formula; space group; case; theory; result; experiment
TlC₆OF₅; P-1, no. 2; -; r2SCAN+rVV10; volume 12.7 Å³ per atom; volume = 13.41 Å³/atom (213 K, diffraction)
Sc₂GeO₅; C2/c, no. 15; -; DFT-r2SCAN; distance to the next valence band 0.06 eV; -
CuMnBr6; C2/m; -; r2SCAN+U+rVV10; magnetisation 0.11 T; -
ZrMnCo₂Ir₂Al₂; P-4m2, no. 115; -; DFT-r2SCAN; "mean Bader basin volume (Zr) 11.7 Å³; mean Bader basin volume (Mn) 10.1 Å³; mean Bader basin volume (Co) 13.9 Å³; mean Bader basin volume (Ir) 24.9 Å³; mean Bader basin volume (Al) 5.9 Å³"; -
C₅H₆NO₃P; Pna2₁, no. 33; -; r2SCAN+rVV10; "field gradient Vzz (P) -3.49 ×10²¹ V/m²; field gradient's asymmetry (P) 0.95; field gradient Vzz (N) -2.99 ×10²¹ V/m²; field gradient's asymmetry (N) 0.52; quadrupole coupling size (N) 1.48 MHz; highest NQR line (N) 1.30 MHz"; -
CrV2Te6; C2/m; -; r2SCAN+rVV10; "mean Bader basin volume (V) 11.4 Å³; mean Bader basin volume (Cr) 11.8 Å³; mean Bader basin volume (Te) 33.9 Å³"; -
MnSnGe₂Br₈; P-1, no. 2; -; r2SCAN+U+rVV10; "Neel temperature 3.8 K; mean field temperature 6.3 K; Curie Weiss temperature -7.8 K; magnon bandwidth 0.73 meV"; -
Rb₃YPu₂Te₆; C2/m, no. 12; -; r2SCAN+rVV10; volume 38.0 Å³ per atom; -
Hf₃PtCu₂Zn₃; P-62m, no. 189; -; DFT-r2SCAN; "unscreened plasma energy of free electrons 3.51 eV; least unscreened plasma energy over polarisations 2.29 eV; lowest plasmon 13.88 eV; sunlight absorbed by an opaque piece 43 %; daylight through a 10 nm film 17 %; width of hyperbolic range 0.00 eV"; -
Sr₂LaWO₆; C2/m, no. 12; -; DFT-HSE06; sizes of the largest moments within atomic spheres (W) 0.41 μB; -
CuScSnSe3; Cmcm; -; DFT-r2SCAN; distance to the next valence band 0.00 eV; -
BaLa2O4; Fd-3m; -; DFT-r2SCAN; "shear modulus 27.7 GPa; Young's modulus 75.7 GPa; Poisson ratio 0.36; density 5.51 g/cm³; hydrostatic bulk modulus 92.8 GPa; universal anisotropy index 0.71"; -
Ba₂CuPaS₅; Cmc2₁, no. 36; -; r2SCAN+rVV10; "hole mass (along c) 0.91 m_e; hole mass (along a) 1.0 m_e"; -
La2Co5Si4; Fmmm; -; DFT-r2SCAN; formation energy -0.53 eV per atom; -
KPuSn2F8; P-1; -; DFT-r2SCAN; "energy above hull 73 meV/atom; cohesive energy 4.54 eV/atom; density 5.17 g/cm³; formation energy with spin-orbit coupling -3.047 eV/atom"; -
Li2US3; C2/m; -; DFT-r2SCAN; "mean Bader charge (Li) 0.91 e; mean Bader charge (U) 2.08 e; mean Bader charge (S) -1.30 e"; -
CsNiPaTe3; P21/m; -; r2SCAN+rVV10; "site moments (Ni) -0.19 μB; site moments (Pa) 0.27 μB"; -
CuIr₂O₆; P321, no. 150; 193Ir Mössbauer spectroscopy; DFT-r2SCAN; mean isomer shift against Ir metal -0.55 mm/s; -
C₁₄H₁₅ClN₂O₂S; P-1, no. 2; -; r2SCAN+rVV10 shifted to the HSE06 gap; "refractive index at long wavelengths 1.77; electronic permittivity 3.15; refractive index at 589 nm 1.83; birefringence at long wavelengths 0.116; birefringence at 589 nm 0.160; Abbe number 17"; -
Sc₄ZrPd; P4/mmm, no. 123; -; DFT-r2SCAN; "electrons per atom (filled shells, Sc 3d) 1.8; band centre from the Fermi level (filled shells, Sc 3d) -1.17 eV; electrons per atom (filled shells, Zr 4d) 3.3; band centre from the Fermi level (filled shells, Zr 4d) -1.08 eV; electrons per atom (filled shells, Pd 4d) 9.3; band centre from the Fermi level (filled shells, Pd 4d) -3.73 eV"; -
Ba₂BiSbO₆; Fm-3m, no. 225; -; DFT-r2SCAN; "mean Bader basin volume (Ba) 23.7 Å³; mean Bader basin volume (Bi) 15.9 Å³; mean Bader basin volume (Sb) 8.9 Å³; mean Bader basin volume (O) 14.3 Å³"; -
KCdICl₂; Cmcm, no. 63; -; DFT-HSE06; calculated band gap 3.66 eV; -
TiNb₆Pt; Amm2, no. 38; -; DFT-r2SCAN; "absorption of a small sphere in water (400 to 700 nm) 13 μm²/μm³; absorption of a small sphere in water (700 to 1350 nm) 2.7 μm²/μm³"; -
Hf₃IrAl₃Si₂; P-62m, no. 189; -; DFT-r2SCAN; "unscreened plasma energy of free electrons 3.12 eV; least unscreened plasma energy over polarisations 2.28 eV; lowest plasmon 18.91 eV; sunlight absorbed by an opaque piece 45 %; daylight through a 10 nm film 19 %; width of hyperbolic range 0.00 eV"; -